DFT results

Ti₄IrCu₃ (space group P4/mmm)
functional: DFT (PBE)
remark: doubtful: it includes the strain energy of another functional's geometry
formation energy: -0.3 eV atom⁻¹

Tl₃AsSe₂S (space group Cm), -0.8% uniaxial deformation along [001]
functional: PET-OMAD-S (machine-learned potential)
cell volume per atom: 27 Å³/atom

Na₆ZnSn₂ (space group C2/m)
functional: DFT (PBEsol)
cell volume per atom: 28 Å³/atom
experimental value: volume 28.26 Å³/atom (293 K, diffraction)

SnCoVO4 (space group Imma)
functional: PBE+U
formation energy: -1.8 eV atom⁻¹

MnNF (space group Pmn2₁), +1% uniaxial deformation along [001]
functional: DFT (PBEsol)
a-axis lattice constant: 2.852 Å
b-axis length: 9.587 Å
c lattice constant: 4.642 Å
mass density: 4.602 g cm⁻³
mean nearest-neighbour distance: 1.844 Å
shortest F–X distance (X in the first shell): 1.943 Å

GaSe (gallium monoselenide), atomically thin sheet
functional: WC
calculated band gap: 1.8 eV

WMoSe₄, atomically thin sheet, uniaxial strain εxx = +0.75%, x ∥ shortest lattice vector
functional: GLLB-SC
CBM effective mass: 0.45 m0

WMoAl₁₀ (space group P312), (10-10) plane strained biaxially by +2%
functional: DFT (PBE)
c lattice constant: 9.063 Å
mass density: 4.771 g cm⁻³
mean nearest-neighbour distance: 2.790 Å
shortest Mo–X distance (X in the first shell): 2.787 Å
maximum first-shell Mo–neighbour separation r_max: 2.876 Å
ε⊥ (normal to the (10-10) plane): -0.955 %

V₁₃Co₃ (space group P4/mmm)
functional: DFT (PBEsol)
cell volume per atom: 12 Å³/atom

rutile tin(IV) oxide
functional: rigid-ion Morse (force field)
incompressibility: 214 GPa
experimental value: bulk modulus 205 GPa

Cu₃CSe (space group Pmmm)
functional: SevenNet-l3i5 (machine-learned potential)
lowest Γ-point phonon frequency excluding acoustic modes (imaginary reported as negative): -82.22 cm-1

WC-type molybdenum mononitride (space group P-6m2), (10-10) plane strained biaxially by -1%
functional: SevenNet-0 (machine-learned potential)
remark: without LO-TO splitting
maximum zone-center phonon frequency (no LO-TO splitting): 395 cm-1

TiSiO₄ (titanium orthosilicate) (space group Cmmm), (010) plane strained biaxially by +1.6%
functional: DFT (PBE)
E_strain: 9.909 meV per atom
mean in-plane stress σ∥ (positive = tensile): 10.72 GPa

Ta2CoNiSi2 (space group R3m), +1.12% shear strain between [11-20] and [1-100]
functional: DFT (PBEsol)
N(E) within ~0.2 eV of EF: 0.508 states/eV per atom
E_strain: 0.567 meV per atom
shear stress: 1.143 GPa

NbO2 (space group C2/m), +1.2% biaxial strain in the (100) plane
functional: r2SCAN+rVV10
N(E) within ~0.4 eV of EF: 0.265 states/eV per atom

SnCdO₂ (space group Cm)
functional: rev-vdW-DF2
mean bond length between the Cd site and its 2 nearest neighbours: 2.320 Å